LaLuAg2Cu2Zn6 (Imm2, #44) by HSEsol -> atomic volume 17 Å³/atom
ScNaSSe (R3m) by r2SCAN-L -> theoretical Eg (direct) 2.301 eV
NbVFe (Imma, #74), under biaxial strain of -1.2% in the (010) plane by MS0 -> average DOS within approximately ±0.2 eV of the Fermi level 0.895 states/eV per atom
NbPt (Amm2, #38), uniaxial [001] strain of -0.5% by r2SCAN -> unit-cell edge length a 4.678 Å, unit cell dimension b 8.341 Å, c lattice constant 5.091 Å, ρ 14.44 g cm⁻³, avg. NN distance rNN 2.722 Å, min. Nb–1NN distance 2.696 Å
Ba4O3 (P-43m, #215) by BEEF-vdW -> K0 31 GPa
MgTaPt2 (P4/mmm, #123) by PBEsol -> average DOS within approximately ±0.4 eV of the Fermi level 0.408 states/eV per atom
Hf2ZrN (C2) by r2SCAN -> enthalpy of formation -1.0 eV/atom
SrYAl4 (F-43m) by r2SCAN -> average DOS within approximately ±0.2 eV of the Fermi level 0.542 states/eV per atom
AgCuIn (I4mm, #107), under biaxial strain of -4.5% in the (100) plane by TM -> average DOS within approximately ±0.2 eV of the Fermi level 0.241 states/eV per atom, mean Fermi speed 11.79 10⁵ m/s, strain-induced change in total energy 4.348 meV/atom, half-trace of the in-plane stress tensor (compression negative) -1.010 GPa
ordered AlI0.5Br0.5 (C2/m, #12) by rVV10 (remark: doubtful: the gap is so narrow that the bands may be inverted) -> reciprocal of the direction-averaged inverse hole effective mass 0.263 m0
PdZn (P213, #198) by r2SCAN -> atomic volume 14 Å³/atom; vs observed: PdZn (P4/mmm): volume = 14.06 Å³/atom (diffraction)
ordered Si0.125Ge0.875 (P-4m2, #115) by Tersoff (force field) (remark: without LO-TO splitting) -> highest-frequency Γ mode without LO–TO splitting 433 cm⁻¹
ordered Ta1.5Nb0.5W (Cmm2, #35) by MACE-MPA-0 (machine-learned potential) -> lowest zone-center optical phonon frequency (negative if imaginary) 43.54 cm⁻¹
Rb2Li2SiO4 (C2/m, #12) by PBEsol -> atomic volume 12 Å³/atom
AlB3N4 (P-43m, #215), at 4 GPa by PBEsol -> theoretical Eg (direct) 3.428 eV
Ti2Hf3WC3 (P3m1) by SOGGA -> atomic volume 14 Å³/atom